Formula	Symmetry	System	Theory	Remark	Cell volume per atom [Å³/atom]	experiment
InAlPSb	P2221	-	PBE0-1/3	-	26.8	-
GaAlSe3	Cmc21	+1.2% biaxial strain in the (010) plane	rev-vdW-DF2	-	23.5	-
SrLaAsSe	P2/m	-	HSE06	-	30.3	-
Pb2TiO4	I4/mmm	-	TM	-	14.1	-
GeBi2	Pbam	-	rev-vdW-DF2	-	32.9	-
Mo3Ru3Co2	Pmm2	-	MACE-MPA-0 (machine-learned potential)	-	13.9	-
double perovskite La2FeCoO6	R-3	-0.75% uniaxial strain along [0001]	r²SCAN	-	11.4	-
Ti6MnCo	Cmmm	-	PBEsol	-	14.5	-
Cr3Ge	Fm-3m	-0.5% biaxial strain in the (111) plane	r²SCAN	-	13.1	-
Sc2InO	R-3m	-	PBEsol	-	16.4	-
ZrTi2Pt2NiGe3	P1	P1 order with 56% unlike pairs	r²SCAN	-	17.3	-
Cs2AuH5	I4mm	-3% biaxial strain in the (001) plane	HSE06	-	22.8	-
HfCrAu6	P4/mmm	-	r²SCAN	not the ground state	17.8	-
CdHg3Se4	R3m	-	LDA	-	28.6	-
C10H16N2S2	P-1	at 1 GPa	rVV10	-	9.2	-
Au7Ge	Fm-3m	-	r²SCAN+rVV10	-	17.5	-
Ni9AlSn2	P4/mmm	-	PBEsol	-	11.9	-
SnGeSc4S8	R3m	-	HSE06	-	23.4	-
Nb4Co3Ni3Al2	Pm	-	HSE06	-	13.0	-
Fe5Co2Pt2Ni	P4mm	+2.4% biaxial strain in the (100) plane	SevenNet-l3i5 (machine-learned potential)	-	12.6	-
VSi2C3	Cm	-	SevenNet-l3i5 (machine-learned potential)	-	10.8	-
PbSe	P63mc	-	GFN1-xTB (tight binding)	doubtful: it relaxed to a cell whose proportions differ from the given one's by over 8%	29.1	PbSe (Fm-3m): volume = 28.67 Å³/atom (298 K, diffraction)
Ge3SnHf2O9	P4/mmm	at 1.5 GPa	r²SCAN	-	13.2	-
ScNi7O12	Im-3	-	PBEsol	doubtful	8.7	-
ReNb2WSe8	P-6m2	-	rev-vdW-DF2	-	21.1	-
BaLuP2O8	P-3m1	-	HSE12s+SOC	-	15.7	-
K4Cd4As2BiSb	I4mm	-	r²SCAN	-	30.3	-
YbHg2P2	P-3m1	-	PBEsol	-	21.3	-
cubic double perovskite Pb2ScNbO6	-	-	LAK	-	14.0	-
SrCu6F8	R-3	-	MACE-MPA-0 (machine-learned potential)	-	13.0	-
IrCo2PtAl4	R-3m	-	MACE-MPA-0 (machine-learned potential)	-	13.0	-
AlIn2GaP3Sb	Pm	-0.8% biaxial strain in the (001) plane	PBEsol	-	24.5	-